First-principles data

Y2O3 (space group P21/m) by PBE → volume 14 Å³ per atom [measured: Y2O3 (Ia-3): volume 15.07 Å³/atom (298 K, diffraction)]
NiPdGeSi (space group No. 6), -2% uniaxial deformation along [100] by PET-OMat-S (machine-learned potential) → volume 14 Å³ per atom
2H-SiC (space group P63mc) by LDA → volume 10 Å³ per atom [measured: volume 10.34 Å³/atom (diffraction)]
ordered Si0.5Ge0.5O2 (space group No. 65) by LDA → volume 8 Å³ per atom
AlMn2B2 MAB phase (space group No. 65), +1% uniaxial deformation along [100] by PET-OMat-S (machine-learned potential) → volume 9 Å³ per atom [measured: unstrained AlMn2B2 (Cmmm): volume 9.35 Å³/atom (diffraction)]
Cs2LiBiBr6 (space group Fm-3m), +0.5% uniaxial strain along [111] by MACE-MPA-0 (machine-learned potential) → volume 37 Å³ per atom
SnPbSSe (space group No. 123), +1% uniaxial deformation along [110] by LAK → volume 29 Å³ per atom
Ni3Cu3Sn2 (space group R-3m), at 15 GPa by PBE → volume 13 Å³ per atom
ZnBaO2 (space group No. 152), -0.75% biaxial strain parallel to (0001) by CHGNet 0.3.0 (machine-learned potential) → volume 17 Å³ per atom [measured: unstrained ZnBaO2 (P3121): volume 16.84 Å³/atom (diffraction)]
rock salt ZrN, -0.8% uniaxial deformation along [110] by SevenNet-l3i5 (machine-learned potential) → volume 12 Å³ per atom [measured: unstrained ZrN (Fm-3m): volume 11.99 Å³/atom (diffraction)]
ordered Ba0.5Sr0.5HfO3 (space group No. 123), P4/mmm ordered phase, 33% dissimilar pairs by PET-MAD-S 1.6 (machine-learned potential) → volume 14 Å³ per atom
Ir2CoSi6 (space group No. 164), -1% uniaxial deformation along [1-100] by PET-MAD-S 1.6 (machine-learned potential) → volume 14 Å³ per atom
PbHfS3 (space group Pnma) by PBEsol → volume 23 Å³ per atom [measured: volume 23.40 Å³/atom (diffraction)]
ordered In0.5Al0.5P0.25Sb0.75 (space group No. 160) by PET-OMAD-S (machine-learned potential) → volume 29 Å³ per atom
Ga4PAs3 (space group R3m), -3% uniaxial strain along [0001] by GFN1-xTB (tight binding) → volume 23 Å³ per atom
TlCu2Se2O10 (space group No. 12), -3% biaxial strain parallel to (001) by SevenNet-0 (machine-learned potential) (remark: doubtful: it relaxed to a cell whose proportions differ from the given one's by over 8%) → volume 17 Å³ per atom
Mo2TiHfCN3 (space group No. 156), +3.6% uniaxial deformation along [1-100] by PBE → volume 11 Å³ per atom
ordered As2S2Te0.5Se0.5 (space group No. 44) by rev-vdW-DF2 → volume 27 Å³ per atom
Sr2Na2CS (space group No. 174), +3% uniaxial deformation along [0001] by SevenNet-l3i5+D3(BJ) (machine-learned potential) → volume 21 Å³ per atom
AlSbO4 (space group No. 152), at 3 GPa by PBE → volume 15 Å³ per atom
CuPt3 (space group No. 47) by PET-OMat-S (machine-learned potential) → volume 15 Å³ per atom
Ni3Fe2 (space group No. 164), -4.5% biaxial strain parallel to (0001) by PET-OMat-S (machine-learned potential) → volume 10 Å³ per atom
BiScO3 (space group No. 9), -2.4% biaxial strain parallel to (100) by PET-MAD-S 1.6 (machine-learned potential) → volume 13 Å³ per atom [measured: unstrained BiScO3 (C2): volume 13.73 Å³/atom (diffraction)]
CsCl-type RbI (space group No. 221), +2% biaxial strain parallel to (001) by PET-MAD-S 1.6+D3(BJ) (machine-learned potential) → volume 43 Å³ per atom [measured: unstrained RbI (Fm-3m): volume 49.47 Å³/atom (diffraction)]